First-principles data

At the PBEsol level, YScB4N6 [Cm, monoclinic] shows a conduction-band effective mass of 1.34 m0.
According to LAK, 1T-HfS2 has a conduction-band effective mass of 0.62 m0.
According to SCAN, Ag2AlBZrO6 [R3m] has a conduction-band effective mass of 0.37 m0.
At the PBEsol level, cubic CsPbBr3 [Pm-3m, cubic] shows a conduction-band effective mass of 0.17 m0.
According to PBE, 19H-SiC (+2.4% (0001) biaxial strain) has a conduction-band effective mass of 0.40 m0. Experimentally, unstrained SiC (phase not stated) has an electron mass of 0.6 m_e.
At the LDA level, Pb3MgS4 [R-3m, rhombohedral] (remark: doubtful: the gap is so narrow that the bands may be inverted) shows a conduction-band effective mass of 0.26 m0.
According to GLLB-SC, GaAlP2 [P3m1, trigonal] has a conduction-band effective mass of 0.38 m0.
According to PBE, Cd3HgS2Se2 [Pm] (remark: doubtful: the gap is so narrow that the bands may be inverted) has a conduction-band effective mass of 0.04 m0.
At the PBE level, a two-dimensional (2D) nanosheet of CdF2 (biaxially strained in plane by +3%) shows a conduction-band effective mass of 0.55 m0.
At the PBE level, Ge2ZrTiO6 [Fm-3m, cubic] shows a conduction-band effective mass of 0.28 m0.
At the PBE level, ScBiAl2O6 [R3, rhombohedral] (uniaxially strained by +0.8% along [0001]) shows a conduction-band effective mass of 0.66 m0.
According to optB88-vdW, Ba2ZrTiO6 [P4/mmm] (+3% uniaxial strain along [110]) (remark: doubtful) has a conduction-band effective mass of 0.71 m0.
At the LDA level, Pb2ZrHfO6 [P4/mmm, tetragonal] (remark: doubtful) shows a conduction-band effective mass of 0.26 m0.
At the PBE level, Pb2ZrSnO6 [I4/m, tetragonal] shows a conduction-band effective mass of 0.30 m0.
At the r2SCAN+D4 level, CsCaH3 [Pm-3m, cubic] (-1% (111) biaxial strain) shows a conduction-band effective mass of 0.46 m0.
According to PBE, alpha-Si3N4 [P31c] has a conduction-band effective mass of 0.72 m0. In the lab, Si3N4 (amorphous) shows an electron mass of 0.5 m_e (film, approximate value).
According to LDA, AuLi7O4 [R-3m, rhombohedral] has a conduction-band effective mass of 1.80 m0.
According to PBEsol, Dion–Jacobson RbLaTa2O7 has a conduction-band effective mass of 0.50 m0.
At the revPBE+D3(BJ) level, GeSi3O8 [C2/m] (+0.5% biaxial strain in the (100) plane) shows a conduction-band effective mass of 0.43 m0.
At the PBE level, SnSi2O6 [C222, orthorhombic] (under an applied pressure of 10 GPa) shows a conduction-band effective mass of 0.63 m0.
According to PBE, Li2TaNbO6 [R3, rhombohedral] (biaxially strained by +1.5% in the (0001) plane, cell otherwise fixed) (remark: doubtful) has a conduction-band effective mass of 2.99 m0.
At the r2SCAN level, Hg2BrI [I4mm, tetragonal] (biaxially strained by +3% in the (110) plane, cell otherwise fixed) shows a conduction-band effective mass of 0.38 m0.
At the r2SCAN level, LiInPCl [R3m] shows a conduction-band effective mass of 0.47 m0.
According to r2SCAN, SrCaHf2O6 [I-42m, tetragonal] has a conduction-band effective mass of 0.79 m0.
At the optB88-vdW level, Li5TaO5 [C2/m] (-0.8% uniaxial strain along [100]) shows a conduction-band effective mass of 0.98 m0.
According to GLLB-SC, Hf3Si3N8 [Pm, monoclinic] (in the unit cell of Ge3Si3N8) (remark: doubtful) has a conduction-band effective mass of 0.92 m0.
According to r2SCAN, LaPb2NbO6 [Pmm2, orthorhombic] has a conduction-band effective mass of 0.41 m0.
At the LDA level, AsTaO4 [Cmmm] shows a conduction-band effective mass of 0.32 m0.
According to PBE+D3, InGaP2 [Cm, monoclinic] (under an applied pressure of 1.5 GPa) has a conduction-band effective mass of 0.09 m0. In experiments on InGaP2 (alloy, F-43m), the electron mass is 0.092 m_e (film, optically detected cyclotron resonance).
According to revPBE, cubic BaTiO3 [Pm-3m, cubic] (uniaxially strained by -2% along [001]) has a conduction-band effective mass of 0.58 m0. In experiments on unstrained BaTiO3 (P4mm), the electron mass is 6.5 m_e.
According to LDA, a two-dimensional (2D) nanosheet of CaCl2 (uniaxially strained in-plane by +3%, normal to a shortest lattice vector) (remark: doubtful) has a conduction-band effective mass of 0.96 m0.
According to PBE+D3(BJ), In2Ga2SSe3 [P3m1, trigonal] has a conduction-band effective mass of 0.10 m0.